{"compound": "In4NPAs2", "space_group": "Pm, monoclinic", "system": "-2.4% uniaxial deformation along [010]", "method": "PBEsol+D3", "energy relative to the unstrained cell [meV/atom]": 3.520, "uniaxial stress, positive in tension [GPa]": -1.888}
{"compound": "NbAl5", "space_group": "R-3c, rhombohedral", "method": "PBE", "volume [Å³/atom]": 16.4}
{"compound": "As4S3Se3", "system": "sheet, on the lattice of Sb4S3Se3", "method": "PBE", "remark": "doubtful", "electron affinity [eV]": 5.21}
{"compound": "Sc2InAlN4", "space_group": "Cmmm, orthorhombic", "method": "PBEsol", "calculated smallest direct gap [eV]": 0.858}
{"compound": "Cd2TiSnO6", "space_group": "R3, rhombohedral", "system": "biaxially strained by +2% in the (0001) plane, cell otherwise fixed", "method": "PBE", "calculated smallest direct gap [eV]": 2.156}
{"compound": "Fe2CoNi", "space_group": "P4/mmm, tetragonal", "system": "-1% (100) biaxial strain", "method": "MEAM (force field)", "volume [Å³/atom]": 11.5}
{"compound": "CdHgSbCl", "space_group": "P3m1", "method": "AM05", "density of states within about 0.2 eV of the Fermi level [states/eV per atom]": 0.225, "mean Fermi velocity [10⁵ m/s]": 3.870}
{"compound": "wurtzite MgO", "space_group": "P63mc", "system": "+3% biaxial strain in the (11-20) plane, other dimensions held", "method": "MACE-MPA-0 (machine-learned potential)", "remark": "without LO-TO splitting", "top optical phonon [cm-1]": 481, "observed": "unstrained MgO (rocksalt, Fm-3m): highest zone-centre phonon = 396 cm⁻¹ (single crystal, 300 K, infrared spectroscopic ellipsometry)"}
{"compound": "MoN", "space_group": "P6_3/mmc, hexagonal", "system": "uniaxially strained by +2.4% along [0001], zero transverse strain", "method": "PBEsol", "energy relative to the unstrained cell [meV/atom]": 13.51, "uniaxial stress, positive in tension [GPa]": 18.08}
{"compound": "NbZrV2Si4", "space_group": "Pmm2, orthorhombic", "method": "PBE", "remark": "doubtful: it includes the strain energy of another functional's geometry", "energy of formation [eV/atom]": -0.35}
{"compound": "body-centered cubic Nb", "method": "MACE-MPA-0 (machine-learned potential)", "volume [Å³/atom]": 18.2, "observed": "volume = 18.07 Å³/atom (diffraction)"}
{"compound": "TiNb2MoN4", "space_group": "P-3m1, trigonal", "system": "-1.5% (0001) biaxial strain", "method": "PET-OMat-S (machine-learned potential)", "energy relative to the unstrained cell [meV/atom]": 9.137, "mean in-plane stress, positive in tension [GPa]": -9.517}